compound; space group; method; remark; net magnetic moment μ [μ_B/atom]; experiment
Os2LuGe; Fm-3m, no. 225; DFT-r2SCAN; -; 0.00; -
ScY5O9; Cm, no. 8; DFT-r2SCAN; -; 0.00; -
HfCu2N2; P-3m1, no. 164; DFT-HSE06; -; 0.00; -
Na2BaO4; I-42d, no. 122; DFT-r2SCAN; -; 0.00; -
Ca3U2O9; C2/c; r²SCAN+rVV10; -; 0.00; -
TlCl; R-3, no. 148; HSE06+D3; -; 0.00; -
Fe3Li4F12; R-3, no. 148; r²SCAN+U; the magnetic order is undecided; 0.00; -
AlSbO4; Cmmm; DFT-PBE; -; 0.00; -
NbFeNa2O6; P2_1/c, no. 14; DFT-PBE; -; 0.00; -
BiRb2CsF6; R3, no. 146; DFT-PBEsol; -; 0.00; -
BiNaCs2Cl6; P-3m1, no. 164; r²SCAN+rVV10; -; 0.00; -
YCo4Ga; Cmmm; DFT-PBE; -; 0.00; YCo4Ga (alloy, P6/mmm): saturation moment per atom 0.7167 μB (4 K, magnetisation to 9 T)